Simulation summary

We ran r2SCAN, against HSE06's band edges on Ru at an interstitial site in Tm₃AlO₆ in R3̄ (remark: 4f levels left out) and found that its donor energy level below the bottom of the conduction band is 2.15 eV, its distance of the deepest charge transition level from the closer band edge is 2.27 eV and its acceptor ionization energy is 4.20 eV.
When V₂Re(101̄2) in P3̄m1 is calculated with r2SCAN meta-GGA, the work function Φ is 3.77 eV.
When WGaB(170) in Cmcm is calculated with r2SCAN meta-GGA, the work function Φ is 4.53 eV.
When CsBe₄As₃ in P4/mmm is calculated with a fit to the RPA's screening (on r2SCAN's bands), the inverse screening length μ is 1.23 Å⁻¹.
We ran the study of adsorption in HSE06+D4 (starting from r2SCAN's structures) on IrCu(001) in C2/m and found that its hydrogen adsorption energy E_ads at the HSE06-D4 level is -0.38 eV, its E_ads of CO (HSE06+D4) is -0.94 eV and its ΔΔE_ads(H − CO) with the D4-corrected HSE06 hybrid functional is 0.56 eV.
We ran r2SCAN meta-GGA on GdAg7CdSn3Te4Se8 in P1 (remark: the magnetic order is undecided) and found that its maximum atomic magnetic moment μ_max is 6.98 μB, its μ0M is 0.12 T and its energy by which FM order is favored over the best competing order is 0.0 meV per magnetic atom.
We ran HSE06+D3 on Ba₃Ag(PF₆)₈ in Amm2 and found that its mean atomic volume is 14.3 Å³ per atom.
We ran r2SCAN meta-GGA on the (101̄0) facet of BiBeO(PO₄) in P3₁ and found that its γ_surf is 0.69 J/m^2.
We ran r2SCAN meta-GGA on Ba₆In₂O₈(O₂) in I4/m and found that its magnetic moment per atom is 0.00 μB/atom.
When Ba₃Nb₂VO₉ in P3̄m1 is calculated with r2SCAN meta-GGA, the mass density is 6.48 g/cm³, the ΔE vs. competing phases is 12 meV per atom and the cohesive energy of the solid is 6.42 eV per atom.
We ran r2SCAN meta-GGA on CuTaO₃ in C2/m and found that its shear modulus of elasticity is 32 GPa and its Young's modulus E is 81 GPa.
We ran r2SCAN meta-GGA on Zr₈Hg₅C₆ in P2/m and found that its mass density is 9.04 g/cm³, its ΔE vs. competing phases is 27 meV per atom, its cohesive energy of the solid is 5.63 eV per atom and its DOS at EF is 0.38 per eV per atom.
When PbO₂ in Pbca is calculated with r2SCAN meta-GGA, the E_f is -0.93 eV per atom. In experiments on PbO2 (plattnerite, P42/mnm), the formation enthalpy is -277.4 kJ/mol, or -0.9584 eV/atom (298.15 K).
When Sc₄ZrNb₃Al₆(112̄0) in P6mm is calculated with r2SCAN meta-GGA, the γ_surf is 1.77 J/m^2.
We ran an estimate of Ce³⁺'s light (PBEsol ΔSCF and a learned potential's force constants) on Cs2CaH4 in I4/mmm and found that its predicted Stokes shift ΔS of the Ce³⁺ activator is 0.32 eV and its estimated PL linewidth of each Ce(III) doublet component at T = 300 K is 335 meV.
We ran r2SCAN meta-GGA on L12 Pt₃Ga and found that its mass density is 18.23 g/cm³, its ΔE vs. competing phases is 21 meV per atom, its cohesive energy of the solid is 5.43 eV per atom and its DOS at EF is 0.68 per eV per atom.
When LuNi(111) in Cmcm (spin polarization neglected) is calculated with r2SCAN meta-GGA, the work function Φ is 3.60 eV.
When YCuO3 in P-4m2 is calculated with r2SCAN+U, the E_f is -2.20 eV per atom.
When Ni₄Al₃Si₅(112̄0) in R3m (spin polarization neglected) is calculated with r2SCAN meta-GGA, the γ_surf is 1.73 J/m^2.
When the (21-1) surface of CoOsSiP7 in Pc (no spin) is calculated with r2SCAN meta-GGA (remark: may be polar), the γ_surf is 1.30 J/m^2.
We ran r2SCAN+U on Ni₄Nb₂O₉ in Pbcn and found that its maximum atomic magnetic moment μ_max is 1.67 μB, its μ0M is 0.00 T and its energy by which FM order is favored over the best competing order is -15 meV per magnetic atom.
When MnSn₅O₁₂ in Pmmm is calculated with r2SCAN+rVV10, the magnetic moment per atom is 0.00 μB/atom.
We ran r2SCAN+U on MgMn₃Mo₄O₁₆ in C2/m and found that its K0 is 60 GPa.
When NaLaSiO4 in P21/c (no spin) is calculated with r2SCAN meta-GGA, the mean atomic volume is 13.1 Å³ per atom.
When LiWSbO₆ in P4̄2₁m is calculated with r2SCAN meta-GGA, the K0 is 121 GPa.
When Ti3CrC4 in C2/m is calculated with r2SCAN meta-GGA, the E_f is -0.69 eV per atom.
When Y₂Pd₆B in R3̄m is calculated with r2SCAN meta-GGA, the mass density is 9.42 g/cm³, the ΔE vs. competing phases is -43 meV per atom, the cohesive energy of the solid is 5.18 eV per atom and the DOS at EF is 0.34 per eV per atom.
When K₂Sc₁₂Ge₃S₁₂ in C2/m is calculated with r2SCAN meta-GGA, the K0 is 61 GPa.
We ran HSE06 hybrid DFT on MoFe₃Al₂ in P3̄m1 and found that its calculated band gap Eg is 1.28 eV.
When Ba4Zr3TiO12 in I4mm is calculated with HSE06 (on a learned potential's structures, which DFT didn't relax again where its forces were small, with any size correction from that potential's own relaxations, and in HSE06's lattice), the lowest barrier to long-range interstitial H migration with the HSE06 hybrid functional is 0.86 eV.
We ran DFT (PBEsol) on Zr₄Ni₇Si₈ in P4̄2m and found that its mass density is 6.33 g/cm³, its ΔE vs. competing phases is 33 meV per atom and its DOS at EF is 0.53 per eV per atom.
We ran r2SCAN meta-GGA on the (100) surface of Ta5PtZn2 in P-4m2 and found that its γ_surf is 2.25 J/m^2.